RhSr4O6 in No. 167 by r²SCAN -> atomic volume 14.7 A^3/atom
Ga4MgSr in No. 191 by r²SCAN -> atomic volume 21.2 A^3/atom
Bi4Ti3O12 in Aea2 by r²SCAN -> atomic volume 12.9 A^3/atom; vs measured: Bi4Ti3O12 (Fmmm): volume = 12.97 Å³/atom (diffraction)
ZnIr3 in No. 44 by r²SCAN -> atomic volume 14.0 A^3/atom
CrMnF5 in No. 15 by r2SCAN+U -> atomic volume 12.8 A^3/atom; vs measured: volume = 13.26 Å³/atom (diffraction)
Sn2Fe in No. 180 by r²SCAN -> atomic volume 19.6 A^3/atom; vs measured: Sn2Fe (I4/mcm): volume = 18.92 Å³/atom (295 K, diffraction)
Mn3Li2Si2O8 in No. 1 by r2SCAN+U -> atomic volume 12.4 A^3/atom
Ta2SrLiO6F in No. 74 by r²SCAN -> atomic volume 13.0 A^3/atom
Mo2Bi3AsO12 in No. 1 by r²SCAN -> atomic volume 14.0 A^3/atom
Ga2MgGeN4 in No. 121 by r²SCAN -> atomic volume 11.6 A^3/atom
Cu2MgP2O8 in No. 14 by HSE06 -> atomic volume 12.2 A^3/atom
Ga2Mg2Se5 in No. 164 by r2SCAN+rVV10 -> atomic volume 23.2 A^3/atom
Cd4ZnTe5 in R3m by HSE06 -> atomic volume 34.1 A^3/atom
CuP2 in No. 14 by HSE06+D3 -> atomic volume 15.4 A^3/atom; vs measured: volume = 16.14 Å³/atom (diffraction)
YTlP2Se6 in No. 4 by r2SCAN+rVV10 -> atomic volume 25.9 A^3/atom
IrGdSi3 in No. 107 by r²SCAN -> atomic volume 17.2 A^3/atom